First-principles data

When Y<sub>4</sub>Sb<sub>3</sub>Te [Pmm2] is calculated with r²SCAN+rVV10, the density of states within about 0.2 eV of the Fermi level is 0.343 states/eV per atom. We ran DFT (r2SCAN) on intermetallic NiAg<sub>2</sub>Cu<sub>4</sub> [R3m] (10 GPa) and found that its density of states within about 0.2 eV of the Fermi level is 0.380 states/eV per atom, its spin polarisation near the Fermi level is -22.52 % and its largest spin moment on one atom is 0.462 μB. When HfZrNi2Au [Cmmm] (+2% biaxial strain in the (001) plane) is calculated with DFT-PBEsol (remark: doubtful), the density of states within about 0.2 eV of the Fermi level is 0.592 states/eV per atom. When the silver silicide Ag<sub>7</sub>Si<sub>2</sub> [P-3m1] is calculated with DFT-PBEsol, the density of states within about 0.2 eV of the Fermi level is 0.260 states/eV per atom. We ran WC on intermetallic TiTaNb [P3m1] and found that its density of states within about 0.2 eV of the Fermi level is 1.485 states/eV per atom and its mean Fermi velocity is 2.868 10⁵ m/s. We ran revTPSS on intermetallic Pd<sub>3</sub>Ag<sub>2</sub>Bi [Cmmm] and found that its density of states within about 0.2 eV of the Fermi level is 0.390 states/eV per atom. When Co5Ni [Cmmm] (+1.6% uniaxial strain along [100]) is calculated with r²SCAN+rVV10, the density of states within about 0.2 eV of the Fermi level is 0.872 states/eV per atom, the spin polarisation near the Fermi level is -70.15 %, the largest spin moment on one atom is 1.956 μB, the energy relative to the unstrained cell is 0.961 meV/atom and the uniaxial stress, positive in tension is 2.043 GPa. We ran SOGGA11 on HgPbSi2P4 [I-4] and found that its density of states within about 0.2 eV of the Fermi level is 0.182 states/eV per atom. We ran DFT (LDA) on intermetallic NbCo<sub>4</sub>Ti<sub>5</sub> [P4/mmm] and found that its density of states within about 0.2 eV of the Fermi level is 1.267 states/eV per atom and its largest spin moment on one atom is 0.000 μB. When HfZrCo<sub>2</sub>Ni<sub>2</sub>Zn<sub>2</sub> [P-4m2] is calculated with WC, the density of states within about 0.2 eV of the Fermi level is 0.758 states/eV per atom. We ran DFT (LDA) on intermetallic VCr<sub>2</sub> [P2<sub>1</sub>/m] and found that its density of states within about 0.2 eV of the Fermi level is 0.625 states/eV per atom. We ran r²SCAN-L on Heusler TiCo2Al [Fm-3m] (+3% uniaxial strain along [001]) and found that its density of states within about 0.2 eV of the Fermi level is 0.369 states/eV per atom, its mean Fermi velocity is 3.365 10⁵ m/s, its spin polarisation near the Fermi level is 99.75 % and its largest spin moment on one atom is 0.660 μB. Experimentally, unstrained TiCo2Al (Fm-3m) has an ordered moment of 0.35 μB (for Co).